DFT results

| crystal | symmetry | system | theory | remark | result | experiment |
|---|---|---|---|---|---|---|
| NiPdPt2Co4O8 | C2/m | - | DFT-PBEsol | doubtful: it includes the strain energy of another functional's geometry | E_form -0.91 eV atom⁻¹ | - |
| Ca2Sr2SiGe | Pmn21, no. 31 | - | DFT-PBEsol | - | effective mass of electrons 0.20 m_e | - |
| 4H-Ge(0001) | P63/mmc, no. 194 | d_slab = 13.4 Å, hydrogen termination | DFT-PBE | doubtful: the gap is so narrow that the bands may be crossed or inverted | calculated band gap 0.13 eV | - |
| In3Se2S | Cm, no. 8 | 2D form, 1 ML | PBE+D3(BJ) | - | E_form -0.45 eV atom⁻¹ | - |
| SnGeBr2I2 | P2/m, no. 10 | Bi_Sn center, sublattice concentration 1/4 | DFT (LDA) | doubtful: it includes the strain energy of another functional's geometry | ΔE_sub 1.18 eV | - |
| Ti5CN4 | C2/m, no. 12 | neutral V_Ti center (next to 2 C and 4 N), 30-atom cell, chemical potentials of the pure elements | PET-OMAD-S (machine-learned potential) | - | E_f 4.88 eV | - |
| W2SeTe3 | Pm, no. 6 | As_Te center (site 1 of 6), sublattice concentration 1/12 | PBE+D3(BJ) | - | lattice parameter along the a axis 6.255 Å; lattice constant b 3.403 Å; lattice parameter c 13.29 Å; mean dopant–neighbour distance over the 3 closest atoms 2.611 Å; volume change per atom -1.310 % | - |
| SrCu2Sb2 | P4/nmm | (110) surface, 6.8 Å film | DFT-PBEsol | - | surface energy γ 0.70 J/m2 | - |
| SiSn | F-43m, no. 216 | - | SevenNet-l3i5 (machine-learned potential) | - | V/N 27.9 Å³/atom | - |
| aluminum selenide AlSe | C2/m, no. 12 | 2D form, 1 ML | DFT (LDA) | - | cleavage energy Ecl 0.16 J/m2 | - |
| Sb2S3 | Pnma | sheet, 1 layer | PBE+D3(BJ) | - | cleavage energy Ecl 0.58 J/m2 | - |
| tin selenide SnSe2 | - | Bi_Sn center in a sheet, 14.3% Bi-doped | DFT (r2SCAN) | - | ionization potential (IP) 6.20 eV | - |
| rock-salt NbC(001) | Fm-3m, no. 225 | film 11.1 angstroms in thickness | PET-MAD-S 1.6 (machine-learned potential) | - | surface energy γ 1.45 J/m2 | NbC (Fm-3m): mean surface energy = 2.35 J/m² |
| In2PSb | R3m, no. 160 | - | PW91 | - | incompressibility 45 GPa | - |
| Bi2Sb2SeTe2S3 | - | Si substituting for Sb (3-fold site) in a sheet, 12.5% Si | DFT (r2SCAN) | - | electron work function 4.73 eV | - |
| silver indium gallium selenide Ag2InGaSe4 | I-4, no. 82 | (100) facet, film 9.0 angstroms in thickness | PBE+D3 | - | electron affinity (EA) 4.85 eV | - |
| RhCo2Pt3 intermetallic | P4/mmm, no. 123 | (101) facet, film 10.6 angstroms in thickness | DFT-PBE | - | surface energy γ 2.00 J/m2 | - |
| h-MgO | P63/mmc | neutral Mg interstitial, 32-atom cell | DFT-PBEsol | doubtful | total magnetic moment per cell 0.295 μB; largest atomic spin magnetic moment 0.004 μB | - |
| Mn2ZnAl intermetallic | P4/mmm, no. 123 | (110) facet, film 7.7 angstroms in thickness | DFT-PBEsol | - | surface energy γ 2.07 J/m2 | - |
| rock-salt CrN | - | - | PET-OMat-S (machine-learned potential) | not the ground state | V/N 8.8 Å³/atom | volume = 8.92 Å³/atom (diffraction) |
| 1T-PtTe2 | - | neutral Pt_i center, supercell of 27 atoms | PBE+D3(BJ) | - | DOS within ~0.4 eV of EF 0.432 states/eV per atom | - |
| tin tungsten oxide SnWO5 | Pm, no. 6 | vanadium dopant on a W site (site 1 of 2), sublattice concentration 1/4 | DFT-PBEsol | doubtful: the moment doesn't fit the electron count, so bands are partly filled on this k-mesh | calculated maximum bandgap in the neighbourhood of the Fermi energy 1.372 eV; calculated energy gap between occupied and unoccupied states 0.000 eV | - |
| indium aluminum gallium phosphide In2AlGaP4 | Cm, no. 8 | (010) facet, film 8.1 angstroms in thickness | DFT (r2SCAN) | - | surface energy γ 0.80 J/m2 | - |
| TaNbRu2 intermetallic | P4/mmm, no. 123 | - | PET-OMat-S (machine-learned potential) | - | elastic stiffness c44 68.56 GPa | - |
| Ge3Si7 | Imm2, no. 44 | - | GFN1-xTB (tight binding) | - | polycrystalline shear modulus in the Voigt-Reuss-Hill approximation 42.54 GPa; polycrystalline Young's modulus (Hill) 108.5 GPa | - |
| B20 NiSi | P213 | Bi substituting for Si, 25% Bi | DFT-PBEsol | - | lattice parameter along the a axis 4.814 Å; mean dopant–neighbour distance over the 7 closest atoms 2.745 Å; volume change per atom 20.50 % | - |
| Ru2NiAl3 intermetallic | Cmmm, no. 65 | - | DFT-PBE | doubtful | DOS within ~0.2 eV of EF 0.255 states/eV per atom | - |
| Bi2OS2 | P4/nmm, no. 129 | 2D form, 1 ML | HSEsol | - | ionization potential (IP) 5.39 eV | - |
| NiSi3P4 | I-42m, no. 121 | neutral V_Si center (site 1 of 2), supercell of 32 atoms | WC | - | calculated energy gap between occupied and unoccupied states 0.000 eV | - |
| FePbGeTaO6 | F-43m, no. 216 | - | DFT (r2SCAN) | doubtful: it includes the strain energy of another functional's geometry | energy relative to the composition-weighted average of FePb2TaO6 and FeGe2TaO6 in their Fm-3m forms -43.89 meV/atom | - |
| C11b NbSi2(001) | - | film 4.1 angstroms in thickness | DFT-PBEsol | - | DOS within ~0.2 eV of EF 0.761 states/eV per atom | - |
| tantalum tungsten silicide TaW3Si8 | Pmmm, no. 47 | neutral V_Si center (next to 5 Si, 1 Ta and 4 W), supercell of 24 atoms | DFT-PBE | - | mean outward NN displacement Δr around the defect -0.001 Å; largest atomic shift in the host crystal 0.141 Å | - |